Computed values

With HSE06 hybrid DFT, we obtain for W<sub>5</sub>B<sub>21</sub> (P6<sub>3</sub>/m) a compression modulus of 303 GPa.
With r2SCAN+D4, we obtain for Bi2ZnB2O7 (Pba2) a compression modulus of 107 GPa.
In the lab, CeO2 (Fm-3m) shows a bulk modulus of 220 GPa (fluorite). With DFT (PBEsol), we obtain for ceria (CeO<sub>2</sub>) (Fm-3m) a compression modulus of 192 GPa.
Measurements on MoSi2 (I4/mmm) find a bulk modulus of 210 GPa. With r2SCAN meta-GGA, we obtain for tetragonal MoSi<sub>2</sub> a compression modulus of 220 GPa.
When Cr2GeC (P63/mmc) is measured, the bulk modulus is 182 GPa (compression to 50 GPa). With RPBE, we obtain for Cr<sub>2</sub>GeC MAX phase a compression modulus of 165 GPa.
Measurements on BiB3O6 (C2) find a bulk modulus of 38 GPa (high-pressure powder XRD). Calculations on alpha-BiB3O6 (C2) with SCAN yield a compression modulus of 53 GPa.
Measurements on AgAuTe4 (P2/c) find a bulk modulus of 41.1 GPa (low-pressure monoclinic P2/c, single crystal, 300 K, high-pressure XRD). Calculations on sylvanite AgAuTe<sub>4</sub> with r2SCAN+rVV10, Reuss's bound at 300 K yield a compression modulus of 32 GPa.
With revPBE+D3, we obtain for YCu<sub>2</sub> (Imma) a compression modulus of 96 GPa.
In the lab, Ba2YCu3O7 (Pmmm) shows a bulk modulus of 70.8 GPa (295 K, bulk YBCO with microcracks). Calculations on YBCO (Ba2YCu3O7) with rev-vdW-DF2, Reuss's bound, as under hydrostatic pressure yield a compression modulus of 118 GPa.
Calculations on PbAlO(BO3) (Pnma) with r2SCAN+rVV10, Reuss's bound, as under hydrostatic pressure yield a compression modulus of 84 GPa.
As measured, MgCO3 (R-3c) has a bulk modulus of 111 GPa (calcite-type rhombohedral, single crystal, single-crystal XRD under pressure). With BEEF-vdW, Reuss's bound, as under hydrostatic pressure, we obtain for magnesite (MgCO<sub>3</sub>) a compression modulus of 96 GPa.
Experiment gives KTaO3 (Pm-3m) a bulk modulus of 230 GPa. Calculations on KTaO<sub>3</sub> (Pm-3m) with revPBE+D3 yield a compression modulus of 191 GPa.
Experimentally, Li2O (Fm-3m) has a bulk modulus of 75 GPa (antifluorite (alpha), powder XRD under pressure). Calculations on alpha-Li<sub>2</sub>O with r2SCAN0 yield a compression modulus of 93 GPa.
As measured, CsI (Pm-3m) has a bulk modulus of 12.6 GPa. With DFT-LDA, we obtain for CsCl-type CsI a compression modulus of 17 GPa.
As measured, Nb2CAs (P63/mmc) has a bulk modulus of 224 GPa (295 K, synchrotron X-ray diffraction in a diamond anvil cell to 41 GPa). With OFR2, we obtain for Nb2CAs MAX phase (P63/mmc) a compression modulus of 218 GPa.
As measured, Ni3Al (Pm-3m) has a bulk modulus of 173.9 GPa (single crystal). With HSE06+D3, we obtain for γ′-Ni3Al (Pm-3m) a compression modulus of 205 GPa.
Experimentally, Ni2Si (Pnma) has a bulk modulus of 147 GPa (orthorhombic Pbnm, x-ray diffraction). Calculations on orthorhombic Ni<sub>2</sub>Si with r2SCAN+D4 yield a compression modulus of 223 GPa.
Calculations on fluorite-type AuGa<sub>2</sub> with RPBE yield a compression modulus of 60 GPa.
As measured, EuB6 (Pm-3m) has a bulk modulus of 167 GPa (single crystal, 200 K, ultrasonic). Calculations on EuB<sub>6</sub> (Pm-3m) with PET-OMat, Reuss's bound at 300 K, on a structure that the potential relaxed and DFT didn't yield a compression modulus of 153 GPa.
In the lab, LiGdF4 (I41/a) shows a bulk modulus of 76 GPa (Birch-Murnaghan fit). With DFT (PBEsol), we obtain for scheelite LiGdF<sub>4</sub> a compression modulus of 81 GPa.
In the lab, NbIr (P4/mmm) shows a bulk modulus of 301 GPa (CuAu type). Calculations on CuAu-type NbIr with RPBE yield a compression modulus of 249 GPa.
In the lab, Pb5Ge3O11 (P3) shows a bulk modulus of 39.44 GPa (trigonal, single crystal, 298 K, Hill average of single-crystal constants, adiabatic, resonance). Calculations on Pb5Ge3O11 (P3) with r2SCAN meta-GGA yield a compression modulus of 38 GPa.
Measurements on GaAs (F-43m) find a bulk modulus of 75.4 GPa (298 K, adiabatic). Calculations on zinc-blende GaAs (F-43m) with optB86b-vdW yield a compression modulus of 64 GPa.
In the lab, KNiF3 (Pm-3m) shows a bulk modulus of 85.1 GPa (adiabatic). Calculations on cubic perovskite KNiF<sub>3</sub> with r2SCAN+U, Reuss's bound at 300 K yield a compression modulus of 82 GPa.
Experimentally, BN (F-43m) has a bulk modulus of 382 GPa (zincblende, angle-dispersive XRD). Calculations on cubic BN with MS2 yield a compression modulus of 397 GPa.
In the lab, V3Si (Pm-3n) shows a bulk modulus of 176 GPa (300 K). With optB86b-vdW, we obtain for A15 V3Si (Pm-3n) a compression modulus of 204 GPa.
In experiments on NiCr2O4 (I41/amd), the bulk modulus is 183 GPa (powder, 300 K, synchrotron XRD in helium-loaded diamond-anvil cell). With HSE06 hybrid DFT, we obtain for NiCr<sub>2</sub>O<sub>4</sub> (Fd-3m) a compression modulus of 198 GPa.
When MnF2 (P42/mnm) is measured, the bulk modulus is 88 GPa. With SCAN, we obtain for rutile MnF2 (P42/mnm) a compression modulus of 103 GPa.
In the lab, InP (F-43m) shows a bulk modulus of 71 GPa (cubic). Calculations on zinc-blende InP (F-43m) with PET-MAD, Reuss's bound at 300 K, on a structure that the potential relaxed and DFT didn't yield a compression modulus of 64 GPa.
In the lab, Co3O4 (Fd-3m) shows a bulk modulus of 190 GPa. Calculations on cubic Co<sub>3</sub>O<sub>4</sub> with r2SCANh yield a compression modulus of 231 GPa.
In the lab, CsCl (Pm-3m) shows a bulk modulus of 18.27 GPa (CsCl structure, 298 K, from single-crystal elastic constants). With MS2, we obtain for alpha-CsCl (Pm-3m) a compression modulus of 17 GPa.
Measurements on AgBr (Fm-3m) find a bulk modulus of 37.77 GPa (isothermal). With HSE06+D3, we obtain for rock-salt AgBr (Fm-3m) a compression modulus of 48 GPa.